DFT results

We ran PET-OMAD-S (machine-learned potential) on tetragonal ordered KMgAs0.5P0.5 (space group P4mm) ((1,1) superlattice) and found that its Debye temperature from elastic constants is 309.9 K.
We ran LDA on tetragonal Ca4MgAg (space group P4/mmm) and found that its density of states within about 0.2 eV of the Fermi energy is 0.928 states/eV per atom.
As measured, unstrained CuV2O6 (triclinic, P-1) has an ordered moment of 0.7 μB (for Cu, 0 K, powder neutron diffraction with NMR extrapolation). We ran rev-vdW-DF2+U on triclinic CuV2O6 (space group P-1) (+0.5% [001] uniaxial strain) and found that its largest local magnetic moment (spin contribution) is 0.750 Bohr magnetons.
When tetragonal Ta2AgAl (space group I4/mmm) is calculated with SevenNet-l3i5 (machine-learned potential), the formation energy is 0.0 eV atom⁻¹.